First-principles data

| crystal | symmetry | case | method | remark | result | observed |
|---|---|---|---|---|---|---|
| CdMg2ZnO4 | Pm, monoclinic | strained +2.25% in shear between [010] and [001] | HSE06@PBE | - | calculated minimum direct energy gap 2.962 eV | - |
| Ti2N2O | Cmc21, orthorhombic | - | DFT-r2SCAN | - | cell volume per atom 16.4 Å^3/atom | - |
| InGe2SbS5 | - | 2D sheet | BLYP | doubtful: it includes the strain energy of another functional's geometry | heat of formation -0.23 eV per atom | - |
| BiTaO4 | Cmmm | - | HSE06@PBE | - | calculated minimum direct energy gap 3.200 eV | BiTaO4 (P-1): band gap 3.06 eV (powder, UV-vis diffuse reflectance) |
| ZrSi2O6 | C222, orthorhombic | - | DFT-PBEsol | - | density 2.613 g/cm^3; mean nearest-neighbour distance 1.660 Å; cell length a 5.188 Å; lattice constant b 9.919 Å; lattice constant c 6.011 Å; average of the 4 shortest interatomic distances from the Zr site 1.948 Å | - |
| OsSi | Pm-3m | - | DFT-PBE | - | ⟨v_F⟩ 8.748 10⁵ m/s; free-carrier plasma energy averaged over all directions 6.217 eV; ρ_0λ averaged over transport directions 15.27 10⁻¹⁶ Ω m² | - |
| ZrSiC2 | R3m, rhombohedral | - | DFT-PBE | - | calculated minimum direct energy gap 1.018 eV | - |
| Nb2CPb | P63/mmc, hexagonal | - | DFT (LDA) | doubtful: it includes the strain energy of another functional's geometry | heat of formation -0.36 eV per atom | - |
| Na2NiVO4 | C2/m, monoclinic | - | DFT (LDA) | - | maximum local spin moment 1.327 μB | - |
| Zn2Sn2P3As | C2, monoclinic | (010) in-plane biaxial strain of +1% | DFT-PBEsol | - | calculated electronic band gap 0.49 eV | - |
| Nb2S2SeTe | P3m1, trigonal | - | DFT-r2SCAN | doubtful: it includes the strain energy of another functional's geometry | heat of formation -0.93 eV per atom | - |
| LuScTi2O7 | C2/m, monoclinic | - | SevenNet-l3i5 (machine-learned potential) | - | transverse elastic wave velocity in the polycrystal 3.085 km s⁻¹; θ_D from elastic constants 429.4 K | - |